[r²SCAN+D3(BJ)] triclinic C₁₂H₁₂Br₄CuN₂ in No. 2, at 8 GPa: unit cell dimension a = 5.985 angstrom, lattice parameter b = 7.292 angstrom, c = 7.711 angstrom, crystal density = 3.197 g/cm³, mean nearest-neighbour (NN) spacing = 1.298 angstrom, smallest first-neighbour distance of copper = 2.367 angstrom [measured: C12H12Br4CuN2 (P-1): a = 6.244, b = 7.459, c = 9.59 Å (single crystal, 120 K, single-crystal X-ray diffraction, on the paper's own axes)]
[PBEsol] monoclinic Tl₂Cu₂SnSe₄ in No. 12: N(E) within ~0.2 eV of EF = 0.294 states/eV per atom
[LDA+SOC] PdSn6 in P4/mmm: E_form = -0.12 eV atom⁻¹
[PBEsol] monoclinic Li₄CdN₂ in No. 12 (remark: doubtful: it relaxed to a cell whose proportions differ from the given one's by over 8%): computed lowest direct band-gap energy E_dir = 1.453 eV
[HSE06@PBE] Pb4Bi4Se5Te5 in Pm: computed lowest direct band-gap energy E_dir = 1.025 eV
[HSE06] hexagonal K₂ScInO₄ in No. 187, +2% biaxial strain in the (0001) plane: computed lowest direct band-gap energy E_dir = 3.762 eV, energy difference ΔE with respect to the unstrained lattice = 8.841 meV/atom, mean in-plane stress σ∥ (positive = tensile) = 5.076 GPa
[DD-PBE0] monoclinic PbS₂O₈ in No. 12: optical absorption threshold at 10 per micron = 3.656 eV, optical reflectivity at a wavelength of 589 nm = 10.26 %, 589 nm refractive index = 1.943, extinction coefficient k at 589 nm = 0.000, 193 nm refractive index = 1.552, extinction coefficient k at 193 nm = 0.200
[r2SCAN] monoclinic PbCd₂ZnSe₄ in No. 8: computed band gap = 0.94 eV
[r2SCAN] tetragonal HgGaC₄N₄S₄ in No. 82: volume per atom = 21.4 A^3/atom
[HISS] Pb3C in Cmme: volume per atom = 25.6 A^3/atom
[MACE-MPA-0 (machine-learned potential)] rhombohedral HgMn₃S₂Te₂ in No. 160: minimum optical phonon frequency ω_min at the Γ point (imaginary modes negative) = 25.91 cm⁻¹
[r2SCAN] rhombohedral Ni₃InSnS₂ in No. 166, -0.75% biaxial strain in the (0001) plane: N(E) within ~0.2 eV of EF = 0.438 states/eV per atom, energy difference ΔE with respect to the unstrained lattice = 0.852 meV/atom, mean in-plane stress σ∥ (positive = tensile) = -1.196 GPa
[r2SCAN] trigonal Ba₃SrIr₂O₉ in No. 164: volume per atom = 15.8 A^3/atom
[WC] monoclinic LiGaSTe in No. 9 (remark: doubtful): mh* (harmonic average over directions) = 0.696 m₀
[CHGNet 0.3.0 (machine-learned potential)] tetragonal CuMoFe₂Pt₄ in No. 123, -0.75% biaxial strain in the (001) plane: energy difference ΔE with respect to the unstrained lattice = 0.351 meV/atom, mean in-plane stress σ∥ (positive = tensile) = -0.568 GPa
[TM] RuFe8 in I4/mmm (remark: doubtful: it includes the strain energy of another functional's geometry): E_form = 0.19 eV atom⁻¹
[GLLB-SC] InGa5Al2As8 in C2, at 1.5 GPa: mh* (harmonic average over directions) = 0.163 m₀
[r2SCAN] RbIrS2 in P63/mmc: E_form = -0.86 eV atom⁻¹
[evGW0@r²SCAN] monoclinic Y₆ScInN₈ in No. 10, +1.6% uniaxial strain along [100], other dimensions held: computed band gap = 1.10 eV
[r²SCAN+D4] triclinic Hg₄Se₃S in No. 2: optical absorption threshold at 10 per micron = 2.586 eV, 589 nm refractive index = 3.425, extinction coefficient k at 589 nm = 0.183, 193 nm refractive index = 1.156, extinction coefficient k at 193 nm = 1.947
[vdW-DF] monoclinic Ca₅B₃O₉F in No. 8, +2.25% shear strain between [100] and [010] (remark: doubtful): mh* (harmonic average over directions) = 3.056 m₀
[RS-DDH] monoclinic Li₂Ga₂Se₃Te in No. 5, on the lattice of Li2Ga2S3Te: computed lowest direct band-gap energy E_dir = 3.149 eV
[SevenNet-l3i5 (machine-learned potential)] orthorhombic LaYMnRh₂ in No. 59: total-energy difference E − E(ordered Pmmm) = -7.307 meV/atom
[HSE06] trigonal Ba₂SrScTi₂O₉ in No. 164: minimum optical phonon frequency ω_min at the Γ point (imaginary modes negative) = 93.69 cm⁻¹